First-principles data

MACE-MPA-0+D3(BJ) (machine-learned potential) gives SiO2 (space group P6322, #182) an atomic volume of 15.7 Å^3/atom. Experiment gives SiO2 (P3221) a volume of 12.56 Å³/atom (diffraction). r2SCAN+SOC predicts that Ti4SnPN2 (space group P-6m2, #187) has a ΔEf of -1.37 eV atom⁻¹. GAM gives V3MoW (space group Cmcm, #63) a ΔEf of -0.04 eV atom⁻¹. PBEsol+D3(BJ) gives Ga2AlP3 (space group P3m1) (+2% biaxial strain in the (0001) plane, other dimensions held) a computed energy band gap of 1.42 eV. r2SCAN gives Al7P4Sb3 (space group R3, #146) an atomic volume of 23.9 Å^3/atom. r2SCAN predicts that CsRb2WO3F3 (space group R3, #146) has a ΔEf of -2.76 eV atom⁻¹. r2SCAN+D3(BJ)-ATM gives K3LaBr6 (space group C2/m, #12) a mean electronic dielectric constant ε∞ of 2.615 and a long-wavelength refractive index n∞ averaged over polarisation directions of 1.617. HSE06 predicts that KRbAl2S4 (space group Pm, #6) has a ΔEf of -1.42 eV atom⁻¹. r2SCAN+D3(BJ) predicts that Ba2SrV2O8 (space group R-3m, #166) has an average electron effective mass of 2.03 m₀. r2SCAN predicts that BaSrCo2Ga2Sn4 (space group Amm2, #38) (remark: without LO-TO splitting) has a highest Γ-point phonon frequency of 250 cm^-1. optB88-vdW gives Y2SnSe4 (space group C2/m, #12) a ΔEf of -1.52 eV atom⁻¹. r2SCAN gives HgV2O6 (space group Amm2, #38) a computed lowest direct bandgap of 1.587 eV. SCAN gives MnZn2CoSe4 (space group P-42m, #111) (under uniaxial strain of +1.5% in the [001] direction) a largest atomic spin magnetic moment of 4.270 μB. HSE06 gives Pb4CdSe2Te3 (space group R3m, #160) a computed energy band gap of 1.02 eV. r2SCAN gives Pd2Ni (space group I4/mmm) (+2% uniaxial strain along [001]) (remark: without LO-TO splitting) a highest Γ-point phonon frequency of 233 cm^-1. MS-PBEl predicts that CsBaSbBr6 (space group P312, #149) has an average electron effective mass of 1.63 m₀. r2SCAN predicts that Pd10ZnHg (space group C2/m, #12) has a computed energy band gap of 0.00 eV. PET-OMAD-S (machine-learned potential) gives NbRh2Al (space group P4/mmm, #123) a lowest q = 0 optical phonon frequency ν_opt (minus sign if imaginary) of 127.6 cm^-1. r2SCAN predicts that CaHfO3 (space group R-3) has a relative total energy (Imma phase taken as zero) of 13.47 meV atom⁻¹. r2SCAN gives MnSnN2 (space group I-42d) (on the lattice of ZnSnN2) a lowest q = 0 optical phonon frequency ν_opt (minus sign if imaginary) of 135.4 cm^-1. DD-r2SCANH predicts that Mg2V2O7 (space group P-1) (-2% biaxial strain in the (010) plane) has a computed lowest direct bandgap of 5.459 eV. PBEsol0 predicts that NiMoF6 (space group R-3, #148) has a computed lowest direct bandgap of 2.999 eV and a largest atomic spin magnetic moment of 1.792 μB. r2SCAN gives La2PtGe3 (space group Imm2, #44) (fixed La2PtSi3 cell) an average nearest-neighbor distance of 2.663 Å and a mean distance d_avg of the 3 nearest atoms from the Ge site of 2.433 Å. GW (G₀W₀@r2SCAN) predicts that K2RuO2Cl4 (space group I4/mmm, #139) has a computed energy band gap of 4.16 eV.